formula & symmetry & system & experimental value & theory & remark & result \\
\hline
Rb3TaSeTe3 & R3m & - & - & DFT (r2SCAN) & - & formation energy from the elements -1.07 eV atom⁻¹ \\
AlF2Br & C2/m & - & - & HSE06+D3 & - & crystal density 2.633 g/cm³; average distance from each atom to its closest neighbor 1.829 Å; a-axis length 10.73 Å; b lattice parameter 6.498 Å; c 6.556 Å; interaxial angle β in the conventional cell 127.0 deg \\
Pr2O2Se & P-3m1 & in the Pr2O2S lattice & - & r2SCAN+SOC & - & maximum site-projected spin moment 1.827 μ_B \\
Pd4Ag5 & Immm & -3% isotropic strain within the (100) plane & - & PET-MAD-S 1.6 (machine-learned potential) & - & strain energy per atom 16.11 meV/atom; average in-plane stress (tensile positive) -5.233 GPa \\
Ca2Ir4LiSi3 & P-4m2 & - & - & DFT-PBEsol & - & C33 207.4 GPa; C44 53.87 GPa; Hill-averaged Poisson ratio 0.326; polycrystalline P-wave velocity 4.886 km/s; polycrystalline shear wave velocity 2.480 km/s; Debye temperature from elastic constants 326.1 K \\
AgCuPS4 & I-4 & +1.5% isotropic strain within the (001) plane & - & MACE-MPA-0 (machine-learned potential) & - & mean atomic volume 22.1 A^3/atom \\
WMoSe4 & Cmm2 & - & - & SCAN+rVV10 & - & formation energy from the elements -0.60 eV atom⁻¹ \\
B5P2NSb2 & R3m & - & - & PET-OMat-S (machine-learned potential) & - & formation energy from the elements 0.31 eV atom⁻¹ \\
C6H8N2O2 & P21/c & at a pressure of 3 GPa & C6H8N2O2 (P21/c) at ambient pressure: volume 9.31 Å³/atom (293 K, diffraction) & HSE06+D3(BJ) & - & mean atomic volume 7.5 A^3/atom \\
ScPtAu7 & Imm2 & - & - & DFT-PBEsol & without LO-TO splitting & highest-frequency Γ mode without LO–TO splitting 222 cm⁻¹ \\
CaNi2Sb2 & P4/nmm & - & - & DFT-PBEsol & - & calculated electronic band gap 0.00 eV \\
GeSnC & I-4m2 & - & - & DFT (r2SCAN) & - & crystal density 6.023 g/cm³; average distance from each atom to its closest neighbor 2.231 Å; a-axis length 3.317 Å; c 20.38 Å; average distance from the Sn site to its 2 nearest neighbors 2.164 Å \\